Formula  Symmetry  System  Theory  Remark  Result  lab value
Tl2SnF6  P-3m1  -  DFT (PBE)  -  V/N 18 Å^3/atom  -
face-centered cubic Ag  -  -  DFT (r2SCAN)  -  bulk modulus K 104 GPa  bulk modulus = 103.6 GPa
FeCoGe2  P2_1  -  DFT (PBEsol)  -  average of the 13 shortest interatomic distances from the Ge site 2.639 Å  -
Be2Mn  P63/mmc  +0.8% biaxial strain in the (0001) plane  DFT (PBEsol)  -  DOS near EF (about ±0.4 eV) 0.642 states/eV per atom; strain-induced change in total energy 1.423 meV/atom; mean in-plane stress σ∥ (positive = tensile) 3.671 GPa  -
Hf2ZrTiO8  P-42m  -  hybrid DFT (HSE06)  -  computed min. direct gap 5.240 eV  -
ZnSe  -  sheet  hybrid DFT (HSE06)  -  electron affinity χ 4.6 eV  -
Sr2VReS6  Fm-3m  -  AM05  -  formation enthalpy -0.9 eV atom⁻¹  -
BaNiF4  Cmc2_1  +0.75% [100] uniaxial strain  DFT (PBEsol)  -  V/N 14 Å^3/atom  unstrained BaNiF4 (Cmc21): volume = 14.59 Å³/atom (296 K, diffraction)
YScInN3  Cmmm  -  DFT (PBEsol)  -  total energy with respect to the I4mm-ordered phase 14.86 meV/atom  -
Ge3HfTi2O9  P4mm  -  DFT-LDA  doubtful: it includes the strain energy of another functional's geometry  formation enthalpy -2.5 eV atom⁻¹  -
HfV3O8  C2/m  -  DFT (PBEsol)  -  magnetic moment 0.2 Bohr magnetons per atom  -
ZnHg3S4  Cm  -  Stillinger-Weber (force field)  -  bulk modulus K 68 GPa  -
Pb2Hg2SeTe3  Pm  on the lattice of Cd2Hg2SeTe3  DFT (PBEsol)  -  computed Eg 0.0 eV  -
RbMn3TaO9  P-6c2  -  DFT (r2SCAN)  -  magnetic moment 0.6 Bohr magnetons per atom  -
TaNb3Se8  P2/m  (100) plane strained biaxially by +0.5%  DFT (r2SCAN)  -  largest Nb–ligand distance in the first coordination shell 2.677 Å; perpendicular strain ε⊥ along the (100) normal -0.477 %  -
ScYAlN3  P3m1  -  optB88-vdW  -  directionally averaged hole effective mass (harmonic mean) 0.432 m0; shear modulus (VRH average) 117.8 GPa; isotropic Young's modulus in the Voigt–Reuss–Hill (VRH) scheme 293.1 GPa; c11 354.8 GPa; c12 121.4 GPa  -
GeSnO2  P4mm  -  rev-vdW-DF2  -  conduction-band effective mass 0.29 m0  -
TiWO2  P-6  -  DFT (PBE)  -  DOS near EF (about ±0.4 eV) 0.672 states/eV per atom  -
TiTaAl2  P4/mmm  -  SCAN  doubtful: it includes the strain energy of another functional's geometry  formation enthalpy -0.4 eV atom⁻¹  -
Ti3VO8  Cmmm  input structure: orthorhombic Cmmm, polymorph 1  DFT (PBEsol)  -  V/N 10 Å^3/atom  -
ScSbSeTe2  -  sheet  DFT (PBEsol)  -  electron affinity χ 4.7 eV  -
TaPt2S4Se2  P-3m1  -  SCAN  doubtful: it includes the strain energy of another functional's geometry  formation enthalpy -0.7 eV atom⁻¹  -
InAlPSb  P3m1  -  DFT (PBE)  -  V/N 28 Å^3/atom  -
GaAlO3  R3  -  AM05  doubtful  directionally averaged hole effective mass (harmonic mean) 2.012 m0  -
Ni3Al4  C2/m  (100) plane strained biaxially by +1.2%  DFT (PBEsol)  -  largest Ni–ligand distance in the first coordination shell 2.503 Å; perpendicular strain ε⊥ along the (100) normal -1.965 %  -
Mo2AlC MAX phase  P6_3/mmc  -  DFT (PBE)  -  DOS near EF (about ±0.2 eV) 0.512 states/eV per atom  -
ZrTi2SnS8  -  sheet, both in-plane lattice constants changed by +2%  GFN1-xTB (tight binding)  -  strain-induced change in total energy 5.716 meV/atom; mean normal membrane stress (tension positive) 1.233 N/m  -
MoO3  -  sheet, +0.5% biaxial strain in its plane  TPSS  -  E_vac − E_VBM 8.6 eV  -
21R-SiC  R3m  (0001) plane strained biaxially by +0.8%  DFT (PBE)  -  a-axis length 3.120 Å; cell parameter along the c axis 53.06 Å; theoretical density 3.126 g/cm^3; average nearest-neighbor distance ⟨dNN⟩ 1.901 Å; shortest Si–neighbor distance in the first coordination shell 1.899 Å; largest Si–ligand distance in the first coordination shell 1.908 Å  unstrained SiC (21R, R3m): a = 3.073, c = 52.78 Å; unstrained SiC (4H, P63mc): density = 3.21 g/cm³
LuNbSe6  Pm  at 2 gigapascals  PBE+D3(BJ)  -  a-axis length 5.240 Å; length of lattice vector b 3.530 Å; cell parameter along the c axis 9.289 Å; theoretical density 7.208 g/cm^3; average nearest-neighbor distance ⟨dNN⟩ 2.594 Å; shortest Se–neighbor distance in the first coordination shell 2.431 Å  -
stannite Cu2CdSnSe4  I-42m  -  DFT (PBE)  -  V/N 25 Å^3/atom  volume = 24.26 Å³/atom (diffraction)
In3GaP4  R3m  (0001) plane strained biaxially by -1.6%  PBEsol+D3(BJ)  -  computed Eg 0.7 eV  In0.75Ga0.25P (P63mc): band gap = 1.6 eV (nanostructure, 10 K, photoluminescence assigned to band-to-band emission)